Computed values

## Sr$_4$GeSe$_2$ [I$\bar{4}$2d]
r2SCAN results
cell volume per atom: 31 A^3/atom

## Ti$_{33}$Ge$_2$Si$_{13}$ [I422], neutral Ti vacancy defect
r2SCAN results
total magnetic moment difference (cell with one vacancy minus perfect cell): 0.00 μ_B

## BaSc$_2$Ge$_2$ [I4/mmm]
r²SCAN+rVV10 results
shear modulus μ: 32 GPa
Young's modulus: 71 GPa

## Sc$_3$C$_2$F [Cmcm]
PBEsol results
theoretical density: 3.98 g/cm^3
energy relative to the most stable decomposition products: 55 meV atom⁻¹
DOS(E$_F$): 0.13 per eV per atom

## CaZnGa$_4$O$_8$ [F$\bar{4}$3m]
HSEsol results
theoretical bandgap: 4.4 eV

## strontium phosphide [Ia$\bar{3}$]
r2SCAN results
cell volume per atom: 36 A^3/atom

## TaSbO$_5$ [P2$_1$/c]
the study of doping limits (r²SCAN, against HSE06's band edges) results
p-type dopability limit above the valence band edge: 1.55 eV
n-type doping limit (E$_{CBM}$ − E$_F$): -1.20 eV

## Li$_2$CuN [P$\bar{3}$m1]
HSE06 results
theoretical smallest valence-to-conduction band separation at the same k-point: 0.97 eV

## Cs6Ag3Ta2SbTe8Se4 [Fddd]
HSE06 results
theoretical bandgap: 0.7 eV

## ZnGaSnAs$_3$ [Imm2]
r²SCAN+rVV10 results
shear modulus μ: 38 GPa
Young's modulus: 95 GPa

## silicon carbide [Pnma]
HSE06 results
cell volume per atom: 10 A^3/atom
measured: SiC (R3m): volume 10.33 Å³/atom (diffraction)

## Mn$_{10}$RhPd$_{33}$I$_2$ [Amm2]
r2SCAN results
remark: the magnetic order is undecided
magnetic moment: 0.2 μB/atom

## Ni$_3$CuZn$_4$ [P4/mmm]
r2SCAN results
shear modulus μ: 56 GPa
Young's modulus: 150 GPa

## Cs$_2$Rb$_3$Na$_2$Ag$_8$V$_5$O$_{20}$ [I$\bar{4}$2m]
r²SCAN+rVV10 results
cell volume per atom: 16 A^3/atom

## Cd$_{31}$CmPTe$_{23}$S$_8$ [Cm]
r2SCAN results
shear modulus μ: 14 GPa
Young's modulus: 38 GPa

## Sc5Ti4N7 [R-3m]
r2SCAN results
incompressibility: 199 GPa